Calculated properties

monoclinic SrTiTeO5 (P2_1/c)
functional: the learned potential PET-MAD, at its own relaxed structure and not DFT's
volume after relaxation with a machine learning potential: 14.82 Å^3/atom
MLIP formation energy (MLIP-relaxed structures): -2.489 eV per atom
MLIP energy above competing phases (MLIP-relaxed structures): 84 meV/atom

Sc2Te3 (P3112)
functional: the learned potential PET-MAD, at its own relaxed structure and not DFT's
volume after relaxation with a machine learning potential: 30.20 Å^3/atom
MLIP formation energy (MLIP-relaxed structures): -1.412 eV per atom
MLIP energy above competing phases (MLIP-relaxed structures): 49 meV/atom
measured: Sc2Te3 (Fddd): volume 29.41 Å³/atom (298 K, diffraction)

Y2Ge3N4 (P42/m)
functional: the learned potential PET-MAD, at its own relaxed structure and not DFT's
volume after relaxation with a machine learning potential: 15.78 Å^3/atom
MLIP formation energy (MLIP-relaxed structures): -0.631 eV per atom
MLIP energy above competing phases (MLIP-relaxed structures): 309 meV/atom

orthorhombic LaAlZrO5 (P2_12_12_1)
functional: the learned potential PET-MAD, at its own relaxed structure and not DFT's
volume after relaxation with a machine learning potential: 13.21 Å^3/atom
MLIP formation energy (MLIP-relaxed structures): -3.576 eV per atom
MLIP energy above competing phases (MLIP-relaxed structures): 99 meV/atom